First-principles data

cubic perovskite SrFeO3 (space group Pm-3m); DFT (r2SCAN); magnetic moment: 0.8 μB/atom [measured: saturation moment per atom 0.7 μB (in a saturating field, 4 K, pulsed-field magnetization along [111])]
VAl (space group Cmmm); DFT (PBEsol); density: 4.67 g/cm³; energy above competing phases: 11 meV/atom; states at Fermi level: 0.59 per eV per atom
GaFeBi2O6 (space group P1); hybrid DFT (HSE06); computed least direct gap: 3.25 eV
Ge3Te2S (space group P-3m1); the RPA on the bulk modulus (on r²SCAN's orbitals); bulk modulus by the RPA: 59 GPa
NiSbO4 (space group I41md); DFT (r2SCAN); shear modulus: 93 GPa; Young's modulus: 242 GPa
FeIr3 (space group P-6m2); DFT (r2SCAN); bulk modulus: 304 GPa
V6CdCu9K2O26 (space group Pm); r²SCAN+U; volume: 12 Å³/atom
ZnGaAlO4 (space group Imma), (110) surface; r²SCAN+rVV10; surface energy: 1.7 J/m2